Simulation summary

C15H10O2 in #2, under 1.5 GPa pressure by HSE06+D3 => mean atomic volume 8.7 Å^3/atom; vs observed: C15H10O2 (P-1) at ambient pressure: volume = 9.78 Å³/atom (296 K, diffraction)
Sc6ZrTa in #25 by PBEsol => mean atomic volume 22.1 Å^3/atom
Pb6GeSi5 in #156 by PET-MAD-S 1.6 (machine-learned potential) => mean atomic volume 30.3 Å^3/atom
FeCo2Pt4Ni in #10, under biaxial strain of -1% in the (100) plane by EAM (force field) => mean atomic volume 12.7 Å^3/atom
PuSe2 in #129 by MACE-MPA-0 (machine-learned potential) => mean atomic volume 23.0 Å^3/atom
Ni3Fe in Pmmn, -3% biaxial strain in the (001) plane by PBEsol => mean atomic volume 10.2 Å^3/atom; vs observed: unstrained Ni3Fe (Pm-3m): volume = 11.14 Å³/atom (diffraction)
LiAgAl2Sn2Se8 in #44, +0.5% strain applied along the [001] axis by r2SCAN+rVV10 => mean atomic volume 23.4 Å^3/atom
CoNi5 in #189 by EAM (force field) => mean atomic volume 11.0 Å^3/atom
Se in Cmme by HSE06+D3 => mean atomic volume 31.4 Å^3/atom; vs observed: Se (P21/c): volume = 29.81 Å³/atom (299 K, diffraction)
Mg3ZnPb2S4Se2 in P1 by r2SCAN => mean atomic volume 26.4 Å^3/atom
Nb2Co3Al3 in P4mm by r2SCAN => mean atomic volume 13.6 Å^3/atom
TaTiNbMo5 in #107 by PBEsol => mean atomic volume 15.8 Å^3/atom
KNa2Cl3 in #164 by PET-OMAD-S (machine-learned potential) => mean atomic volume 24.6 Å^3/atom
KRbCu2C4 in #123 by SevenNet-0 (machine-learned potential) => mean atomic volume 24.5 Å^3/atom
CoPtNi2Si4 in I4mm, I4mm order with 20% unlike pairs by r2SCAN => mean atomic volume 12.0 Å^3/atom
scheelite-type PbWO4 in #88 by PBEsol => mean atomic volume 14.8 Å^3/atom; vs observed: volume = 14.89 Å³/atom (diffraction)